DFT results

1. Be2 N2 Zn1 in R-3m: DFT (r2SCAN) mass per unit volume 4.17 g/cc, formation energy with respect to competing phases 111 meV per atom, cohesive energy Ec 4.44 eV/atom
2. O4 Pd1 V1 in I4_1md: r2SCAN+rVV10 magnetic moment 0.00 μ_B/atom
3. Fe5 Pt4 Y1 in Cmmm: DFT (r2SCAN) mass per unit volume 12.86 g/cc, formation energy with respect to competing phases 118 meV per atom, cohesive energy Ec 5.42 eV/atom, electronic density of states at the Fermi level N(EF) 0.67 per eV per atom
4. F2 S9 Zr5 in C2/m: r2SCAN+rVV10 mass per unit volume 3.47 g/cc, cohesive energy Ec 5.76 eV/atom
5. Ca1 K2 O6 Os1 in Fm-3m: DFT-PBE volume per atom 14.8 A^3/atom
6. B4 Ir4 La1 in P4_2/n, no spin: DFT-PBE volume per atom 13.2 A^3/atom [measured: B4 Ir4 La1 (P42/n): volume = 12.99 Å³/atom (diffraction)]
7. spinel Sn3N4: DFT-PBE magnetic moment 0.00 μ_B/atom
8. Cs1 Ir2 Li1 Se4 in P6_3/mmc: DFT-PBE magnetic moment 0.00 μ_B/atom
9. Mo3 O6 V1 in R-3: r2SCAN+U magnetic moment 0.00 μ_B/atom
10. Lu1 Mg3 in Fm-3m: DFT (r2SCAN) formation enthalpy -0.03 eV/atom
11. Fe2 O5 P1 in I4_1md: PBE0 calculated lowest direct bandgap 2.09 eV, mass per unit volume 4.13 g/cc [measured: Fe2 O5 P1 (Pnma): density = 4.18 g/cm³ (single crystal, direct density measurement)]
12. As2 Ba1 Rb4 in Pnma: r2SCAN+rVV10 formation enthalpy -0.63 eV/atom
13. C5 Ta4 V1 in I4/m: r2SCAN+rVV10 magnetic moment 0.00 μ_B/atom
14. Ni2 Se1 Zn1 in I4/mmm: DFT (r2SCAN) formation enthalpy 0.10 eV/atom
15. Cr1 Cu1 Ga1 in P6_3/mmc: DFT (r2SCAN) magnetic moment 0.00 μ_B/atom
16. α-NaAlO2: r2SCAN0 formation enthalpy -2.84 eV/atom [measured: NaAlO2 (Pna21): formation enthalpy = -273 kcal/mol (298 K)]
17. F2 Ga2 O10 S3 in P1: r2SCAN+rVV10 mass per unit volume 3.18 g/cc, cohesive energy Ec 4.41 eV/atom
18. Mg3 N4 Zn3 in P3m1: hybrid DFT (HSE06) calculated lowest direct bandgap 1.30 eV, mass per unit volume 4.49 g/cc
19. Ba2 Be2 Lu2 O7 in R-3m: DFT-PBE mass per unit volume 4.70 g/cc, formation energy with respect to competing phases 162 meV per atom, cohesive energy Ec 6.02 eV/atom
20. Fe1 N2 Ti1 in R-3m: r2SCAN+rVV10 volume per atom 9.5 A^3/atom
21. Mg1 Mo2 O4 in Fd-3m: r2SCAN+U mass per unit volume 5.49 g/cc, formation energy with respect to competing phases -4 meV per atom
22. Cu2 Mn2 S4 Sr1 in P2/m: DFT (r2SCAN) calculated bandgap 1.68 eV
23. Tl2InBr3 in Cmcm: r2SCAN+rVV10 mass per unit volume 6.53 g/cc, formation energy with respect to competing phases 12 meV per atom, cohesive energy Ec 2.84 eV/atom
24. Ga1 Sn1 Ti6 in P-3m1: DFT-PBE shear modulus of elasticity 29 GPa, tensile modulus 82 GPa
25. Fe1 Li1 S2 in I-42d: DFT (r2SCAN) mass per unit volume 2.67 g/cc, formation energy with respect to competing phases -27 meV per atom, cohesive energy Ec 3.99 eV/atom
26. Ca1 Te6 Th1 Y2 in Pmc2_1: hybrid DFT (HSE06) calculated bandgap 0.81 eV
27. Ge1 Ru1 Y1 in Pnma: DFT (r2SCAN) formation enthalpy -0.76 eV/atom
28. La1 Lu1 Se3 in Cmcm: r2SCAN+rVV10 formation enthalpy -2.25 eV/atom
29. Ag1 Cr1 F6 Na1 in C2/c: r2SCAN+U largest local moment 2.14 Bohr magnetons, magnetisation μ0M 0.20 T, Fermi-level spin polarization magnitude 100 %, lowest energy among non-FM spin configurations, referenced to FM 21.6 meV per magnetic atom
30. B4 Ir5 Mg1 in Cmmm: DFT (r2SCAN) formation enthalpy -0.23 eV/atom
31. Cs1 F3 Pd1 in Pm-3m: DFT (r2SCAN) volume per atom 17.1 A^3/atom
32. O3 S1 in P2_1/c: r2SCAN+rVV10 mass per unit volume 2.62 g/cc, formation energy with respect to competing phases -205 meV per atom, cohesive energy Ec 4.07 eV/atom [measured: density = 2.42 g/cm³ (asbestos-like form); O3 S1 (phase not stated): cohesive energy = 1480.8 kJ/mol (298 K)]